Calculations on KHf2Pt2BiSb2 [P3m1, no. 156] with r2SCAN yield a density of 9.61 g/cm³ and a cohesive energy of 4.84 eV/atom.

With r2SCAN, we obtain for Ti6ON [P-31c, no. 163] a ratio of the second-greatest to the greatest of the three principal plasma energies of 0.52, a share of sunlight that a flat surface absorbs of 45 %, a transmittance of daylight through a film 200 nm thick of 0.00 %, a plasmonic quality −ε1/ε2 at 555 nm of 0.00, a reflectance at 555 nm of 51 % and a contrast of the reflectance between polarisations at 555 nm of 1 points.

With PBE0, we obtain for OF2 [Aea2, no. 41] a formation energy of 0.06 eV per atom.

Calculations on NH4In4I5 [Cmm2, no. 35] with DD-RSH-CAM with spin-orbit coupling yield a calculated excess of the least direct gap over the band gap by DD-RSH-CAM of 0.15 eV.

With r2SCAN, we obtain for a BaSrScTaO6(0 0 1) slab [I-4, no. 82] a surface energy of 1.24 J/m².

Calculations on Li4CoH5 [I4/m, no. 87] with r2SCAN yield a density of 2.06 g/cm³ and a cohesive energy of 2.65 eV/atom.

With r2SCAN+rVV10, we obtain for NaC4 [P-1] a formation energy of 0.01 eV per atom.

Calculations on AlN [Pbam, no. 55] with HSE06 yield a calculated least direct gap of 5.46 eV. Experiment gives AlN (F-43m) a smallest direct gap of 5.93 eV (film, spectroscopic ellipsometry).

Calculations on Bi2In2Te5 [P-3m1] with r2SCAN yield a root-mean-square Fermi velocity of 5.75 10⁵ m/s, a plasma frequency along a of 3.38 eV, a plasma frequency along b of 3.38 eV and a plasma frequency along c of 3.10 eV.

With r2SCAN, we obtain for HfGeC6 [P63mc, no. 186] a hydrostatic piezoelectric coefficient of 25.5 pC/N, a least principal strain coefficient in a field along the polar axis of 0.1 pC/N, a largest piezoelectric shear coefficient of 9.6 pC/N and a largest coupling of a shear thickness vibration of 0.8 %.

With r2SCAN, we obtain for Zr2Co [I4/mcm, no. 140] a bulk modulus of 108 GPa. Experiment gives Zr2Co (I4/mcm) a bulk modulus of 100 GPa (tetragonal CuAl2-type, 303 K, high-pressure synchrotron XRD).

With HSE06+D3, we obtain for rhombohedral Al4C3 [R-3m] a volume of 11.1 Å³ per atom. Experiment gives it a volume of 11.42 Å³/atom (diffraction).

With r2SCAN+rVV10, we obtain for Cs2BeGeTe4 [C2/c] a volume of 37.1 Å³ per atom.

Calculations on Hg3S2O7 [P1, no. 1] with r2SCAN+D4 yield a calculated band gap of 2.83 eV.

With r2SCAN, we obtain for Hf3ZrN4 [Pm-3m, no. 221] a spin polarisation of the current, negative for the minority spin of 0.00 %, a lowest plasma frequency of any direction of 9.03 eV, a highest plasma frequency of any direction of 9.03 eV, a resistivity times mean free path of 6.8 10⁻¹⁶ Ω m², a resistivity times mean free path, along the best axis of 6.8 10⁻¹⁶ Ω m² and a resistivity times mean free path, along the worst axis of 6.8 10⁻¹⁶ Ω m².

With r2SCAN, we obtain for a Th2Pa2O9(0001) slab [P-3m1, no. 164] a surface energy of 0.86 J/m².

With r2SCAN, we obtain for Ba2Zn2BrF7 [P21/m] a density of 5.26 g/cm³, an energy above competing phases of 11 meV/atom and a cohesive energy of 4.42 eV/atom.

Calculations on LuYGeAs [R3m, no. 160] with r2SCAN+rVV10 yield a shear modulus of 34 GPa and a Young's modulus of 89 GPa.

Calculations on Mo3N2 [R-3m, no. 166] with vdW-DF-cx yield a formation energy of -0.53 eV per atom.

With r2SCAN+rVV10, we obtain for BaHfS3 [Pnma, no. 62] a volume of 24.4 Å³ per atom.

Calculations on Pb7Bi4Te11Se2 [P-1] with HSE06 yield a calculated band gap of 1.13 eV.

With r2SCAN, we obtain for Na3Mn6Ga2As6Te2 [P-3m1, no. 164] a shear modulus of 17 GPa and a Young's modulus of 42 GPa.

With r2SCAN, we obtain for CdMnVO5 [Pbam, no. 55] a magnetic moment of 0.00 μB per atom.

Calculations on the (023) surface of NbMo2C2 [Cmcm] with PBEsol yield a surface energy of 2.36 J/m².